Calculated properties

HISS run on Ga4BNP4 (Cm) finished: theoretical largest spacing between adjacent energy levels near the Fermi level = 1.581 eV, theoretical occupied-unoccupied gap = 1.581 eV
TASK run on tetragonal As3Be4Rb (P4/mmm), neutral V(As) (8-fold site), simulation box of 64 atoms finished: theoretical largest spacing between adjacent energy levels near the Fermi level = 1.069 eV, theoretical occupied-unoccupied gap = 0.000 eV
DFT-HSE06 run on tetragonal Cd2Mg3Te6Zn (P-4m2), Bi(Te) (site 2 of 3), sublattice concentration 1/24 (remark: doubtful) finished: theoretical largest spacing between adjacent energy levels near the Fermi level = 1.250 eV, M_tot per cell = 1 μB, maximum atom-resolved spin moment = 0.333 μB
r2SCANh run on monoclinic Ga3In3PSb5 (Cm) (remark: doubtful: differences from other cells or methods may come from unequal k-meshes, smearings or other settings) finished: theoretical largest spacing between adjacent energy levels near the Fermi level = 0.696 eV, theoretical occupied-unoccupied gap = 0.696 eV
DFT-r2SCAN run on monoclinic PdS3Si (C2/m), Bi(Pd), sublattice concentration 1/6 finished: theoretical largest spacing between adjacent energy levels near the Fermi level = 1.144 eV, theoretical occupied-unoccupied gap = 0.000 eV
DFT-HSE06 run on rhombohedral GeSi6 (R-3m), neutral Cu(i), simulation box of 42 atoms finished: theoretical largest spacing between adjacent energy levels near the Fermi level = 0.587 eV, theoretical occupied-unoccupied gap = 0.000 eV
DFT-r2SCAN run on tetragonal Cs4O4Ru (I4/m), Br(O), sublattice concentration 1/16 (remark: not the ground state; doubtful: the moment doesn't fit the electron count, so bands are partly filled on this k-mesh) finished: theoretical largest spacing between adjacent energy levels near the Fermi level = 0.694 eV, theoretical occupied-unoccupied gap = 0.000 eV
PBE0 run on trigonal F6NaSrV (P312), neutral F(i), simulation box of 27 atoms (remark: doubtful) finished: theoretical largest spacing between adjacent energy levels near the Fermi level = 3.103 eV
DFT-HSE06 run on palmierite-type Ba3Nb2O8, Si(O) (2-fold site), sublattice concentration 1/32 finished: theoretical largest spacing between adjacent energy levels near the Fermi level = 2.054 eV, theoretical occupied-unoccupied gap = 2.054 eV, M_tot per cell = 2 μB
DD-RSH-CAM run on LiSrP (P63/mmc) finished: theoretical largest spacing between adjacent energy levels near the Fermi level = 2.236 eV, theoretical occupied-unoccupied gap = 2.236 eV
DFT-HSE06 run on B4P2AsSb (Cm) finished: theoretical largest spacing between adjacent energy levels near the Fermi level = 1.308 eV, theoretical occupied-unoccupied gap = 1.308 eV
DFT-HSE06 run on monoclinic Ag2O4SiZn (Pc) finished: theoretical largest spacing between adjacent energy levels near the Fermi level = 2.244 eV, theoretical occupied-unoccupied gap = 2.244 eV
DFT-PBEsol run on monoclinic As5Ga5In2P2 (Cm), neutral V(Ga) (site 5 of 5), simulation box of 42 atoms finished: theoretical largest spacing between adjacent energy levels near the Fermi level = 0.340 eV, theoretical occupied-unoccupied gap = 0.000 eV
HSE06@PBE run on W2S3Se (P3m1), neutral Se vacancy, 24-atom cell finished: theoretical largest spacing between adjacent energy levels near the Fermi level = 0.987 eV, theoretical occupied-unoccupied gap = 0.987 eV
DD-r2SCANH run on ZrTiO4 (I41md), neutral Zr vacancy, 36-atom cell finished: theoretical largest spacing between adjacent energy levels near the Fermi level = 2.111 eV, theoretical occupied-unoccupied gap = 0.000 eV, M_tot per cell = 4 μB, maximum atom-resolved spin moment = 1.067 μB; vs expt.: undoped ZrTiO4 (alloy, Pbcn): band gap 3.65 eV (diffuse reflectance at room temperature)
TPSS run on chalcopyrite P2SiZn (I-42d), Hf(Zn), sublattice concentration 1/8 finished: theoretical largest spacing between adjacent energy levels near the Fermi level = 1.110 eV, theoretical occupied-unoccupied gap = 0.000 eV; vs expt.: undoped P2SiZn (I-42d): band gap 2.2 eV (approximate value)
DSH run on monoclinic AsCuO4 (C2/c), neutral Cu(As), simulation box of 36 atoms (remark: doubtful: the cells may be in different spin or electronic states, so their differences needn't come from the stated change) finished: theoretical largest spacing between adjacent energy levels near the Fermi level = 1.882 eV, theoretical occupied-unoccupied gap = 1.882 eV
DFT (LDA) run on cubic Y2O3 (Ia-3) finished: theoretical largest spacing between adjacent energy levels near the Fermi level = 4.066 eV, theoretical occupied-unoccupied gap = 4.066 eV; vs expt.: band gap 5.6 eV (approximate value)
HSE12s run on BiSbSeTe2, Br substituting for Te (next to 3 Bi) in a sheet, 7.14% Br (remark: doubtful: the k-mesh, or the interpolation on it, may be too coarse) finished: theoretical largest spacing between adjacent energy levels near the Fermi level = 0.887 eV, M_tot per cell = 1 μB
DFT-r2SCAN run on orthorhombic Al4BaO8Sr (Imm2) finished: theoretical largest spacing between adjacent energy levels near the Fermi level = 5.131 eV, theoretical occupied-unoccupied gap = 5.131 eV
DFT-PBEsol run on triclinic SSeZn2 (P1), Al(Zn) (site 3 of 8), sublattice concentration 1/16 finished: theoretical largest spacing between adjacent energy levels near the Fermi level = 1.561 eV, theoretical occupied-unoccupied gap = 0.000 eV
TASK run on cubic Ba2IrNbO6 (Fm-3m), K(Ba), sublattice concentration 1/8 finished: theoretical largest spacing between adjacent energy levels near the Fermi level = 1.725 eV, theoretical occupied-unoccupied gap = 0.000 eV
r2SCAN+SOC run on monoclinic AlAuS2 (C2/c) finished: theoretical largest spacing between adjacent energy levels near the Fermi level = 0.967 eV, theoretical occupied-unoccupied gap = 0.967 eV
DFT-HSE06 run on monoclinic Cu2HgS2Se2Si (C2), neutral Si(Cu), simulation box of 32 atoms finished: theoretical largest spacing between adjacent energy levels near the Fermi level = 1.109 eV, theoretical occupied-unoccupied gap = 0.000 eV
LAK run on chalcopyrite As2CdGe (I-42d) finished: theoretical largest spacing between adjacent energy levels near the Fermi level = 0.476 eV, theoretical occupied-unoccupied gap = 0.476 eV; vs expt.: band gap 0.53 eV
HSE12s run on monoclinic AgBaInP2 (C2/m) finished: theoretical largest spacing between adjacent energy levels near the Fermi level = 0.682 eV, theoretical occupied-unoccupied gap = 0.682 eV
DFT-r2SCAN run on Ag2CdGeTe4 (I-4), neutral Ge-on-Cd antisite, 32-atom cell finished: theoretical largest spacing between adjacent energy levels near the Fermi level = 0.360 eV, theoretical occupied-unoccupied gap = 0.190 eV
DFT (LDA) run on BiSb2GaTe6 (P1) finished: theoretical largest spacing between adjacent energy levels near the Fermi level = 0.278 eV, theoretical occupied-unoccupied gap = 0.278 eV
DFT-HSE06 run on tetragonal CdSe4Zn3 (P-4m2), P(Se) (next to 4 Zn), sublattice concentration 1/16 finished: theoretical largest spacing between adjacent energy levels near the Fermi level = 1.819 eV, theoretical occupied-unoccupied gap = 0.000 eV; vs expt.: CdSe4Zn3 (alloy, F-43m): band gap 2.46 eV (film, 15 K, photoluminescence)
DFT-HSE06 run on SrBi2O6 (P63/mcm), neutral O vacancy, 36-atom cell finished: theoretical largest spacing between adjacent energy levels near the Fermi level = 1.126 eV, theoretical occupied-unoccupied gap = 1.126 eV; vs expt.: undoped SrBi2O6 (P-31m): optical gap 2.0 eV (diffuse reflectance)
r2SCAN0 run on Ca2PtO4 (Pbam), F substituting for O (next to 2 Pt), 1 in 16 finished: theoretical largest spacing between adjacent energy levels near the Fermi level = 3.331 eV, theoretical occupied-unoccupied gap = 3.331 eV, M_tot per cell = 1 μB, maximum atom-resolved spin moment = 0.551 μB
DFT-HSE06 run on K2SrSnBr6 (R3), neutral K interstitial, 30-atom cell finished: theoretical largest spacing between adjacent energy levels near the Fermi level = 2.702 eV, theoretical occupied-unoccupied gap = 1.251 eV, M_tot per cell = 1 μB, maximum atom-resolved spin moment = 0.397 μB